- La2NiO2 (space group I4/mmm), with the lattice vectors of La2NiN2: PBEsol (remark: without LO-TO splitting) highest Γ-point phonon frequency 573 cm⁻¹
- CdGa4P4Se (space group R3m), [0001] axis strained by +1%, remaining dimensions unchanged: r2SCAN (remark: without LO-TO splitting) highest Γ-point phonon frequency 369 cm⁻¹
- Ga5SbAs4 (space group I-4m2): PBEsol (remark: without LO-TO splitting) highest Γ-point phonon frequency 266 cm⁻¹
- AgBiW2O8 (space group P-1): PBEsol (remark: without LO-TO splitting) highest Γ-point phonon frequency 865 cm⁻¹
- C54 titanium digermanide (space group Fddd), +2% equibiaxial strain in (100), other strain components zero: r2SCAN (remark: without LO-TO splitting) highest Γ-point phonon frequency 279 cm⁻¹
- Ca2AuO2Br (space group R-3m), -4.5% equibiaxial strain in (0001), other strain components zero: r2SCAN (remark: without LO-TO splitting) highest Γ-point phonon frequency 631 cm⁻¹
- ZrPd5As (space group P4/mmm): PBEsol (remark: without LO-TO splitting) highest Γ-point phonon frequency 232 cm⁻¹
- CdHg2Se2Te (space group Imm2), on the lattice of MgHg2Se2Te: PET-OMat-S (machine-learned potential) (remark: without LO-TO splitting) highest Γ-point phonon frequency 174 cm⁻¹
- BaMgAsH (space group P3m1): PBEsol (remark: without LO-TO splitting) highest Γ-point phonon frequency 854 cm⁻¹
- RbLiBr2 (space group Immm), at 4.5 GPa: r2SCAN (remark: without LO-TO splitting) highest Γ-point phonon frequency 447 cm⁻¹
- W2Ag2CuAl3 (space group P4mm): PBEsol (remark: without LO-TO splitting) highest Γ-point phonon frequency 367 cm⁻¹
- In7PAs6 (space group R3m), at 8 GPa: PBEsol (remark: without LO-TO splitting) highest Γ-point phonon frequency 351 cm⁻¹
- Ti3Te2 (space group I4/mmm), with the lattice vectors of Hf3Te2: HSE06+D3(BJ) (remark: without LO-TO splitting) highest Γ-point phonon frequency 316 cm⁻¹
- LaCuSi (space group P63/mmc): PET-OMat-S (machine-learned potential) (remark: without LO-TO splitting) highest Γ-point phonon frequency 278 cm⁻¹
- low quartz (silica), at 4.5 GPa: r2SCAN (remark: without LO-TO splitting) highest Γ-point phonon frequency 1157 cm⁻¹ [experiment: SiO2 (P3221) at ambient pressure: highest zone-centre phonon 1157 cm⁻¹ (1.5 K, infrared reflectivity fit)]
- Sn3SSe5 (space group P3m1): r2SCAN+rVV10 (remark: without LO-TO splitting) highest Γ-point phonon frequency 315 cm⁻¹
- Ba2TiPbO6 (space group Amm2): SevenNet-l3i5 (machine-learned potential) (remark: without LO-TO splitting) highest Γ-point phonon frequency 658 cm⁻¹
- FeNi3Al4 (space group P4/mmm), under biaxial strain of +2.4% in the (100) plane: EAM (force field) (remark: without LO-TO splitting) highest Γ-point phonon frequency 272 cm⁻¹
- EuZn2GaSi (space group I4mm): r2SCAN (remark: without LO-TO splitting) highest Γ-point phonon frequency 340 cm⁻¹
- Ti4CN2 (space group I-4m2): PET-MAD-S 1.6 (machine-learned potential) (remark: without LO-TO splitting) highest Γ-point phonon frequency 642 cm⁻¹
- Cd2Zn2STe2Se (space group Pm): PET-OMAD-S (machine-learned potential) (remark: without LO-TO splitting) highest Γ-point phonon frequency 272 cm⁻¹
- BeCd3Te3Se (space group R3m): PBEsol (remark: without LO-TO splitting) highest Γ-point phonon frequency 418 cm⁻¹
- AlIn3P3Sb (space group Pm), +2.4% uniaxial strain along [100]: r2SCAN (remark: without LO-TO splitting) highest Γ-point phonon frequency 412 cm⁻¹
- Rb2Na2TiTe4 (space group C222): PBEsol (remark: without LO-TO splitting) highest Γ-point phonon frequency 285 cm⁻¹
- Sr2PtNi3 (space group R-3m), with the lattice vectors of Sr2PtPd3: PBEsol (remark: without LO-TO splitting) highest Γ-point phonon frequency 146 cm⁻¹
- silver arsenate (space group P-43n), under biaxial strain of +2% in the (001) plane: PET-OMAD-S (machine-learned potential) (remark: without LO-TO splitting) highest Γ-point phonon frequency 727 cm⁻¹
- Mg2BeCd3Te6 (space group P3m1): PET-OMat-S (machine-learned potential) (remark: without LO-TO splitting) highest Γ-point phonon frequency 452 cm⁻¹
- GeSiC (space group Imm2), [100] axis strained uniaxially by -1.5%: PBEsol (remark: without LO-TO splitting) highest Γ-point phonon frequency 681 cm⁻¹
- MoPd3 (space group R-3m), +6.75% shear strain between [1-100] and [11-20]: EAM (force field) (remark: without LO-TO splitting) highest Γ-point phonon frequency 206 cm⁻¹
- Ba2SrAs2 (space group P-3m1), under biaxial strain of +1.5% in the (0001) plane: PBEsol (remark: without LO-TO splitting) highest Γ-point phonon frequency 135 cm⁻¹
- L21 MgNi2Sb: LDA (remark: without LO-TO splitting) highest Γ-point phonon frequency 286 cm⁻¹
- CuSc3N2S2 (space group P-4m2), with the lattice vectors of CuIn3N2S2: MACE-MPA-0 (machine-learned potential) (remark: without LO-TO splitting) highest Γ-point phonon frequency 506 cm⁻¹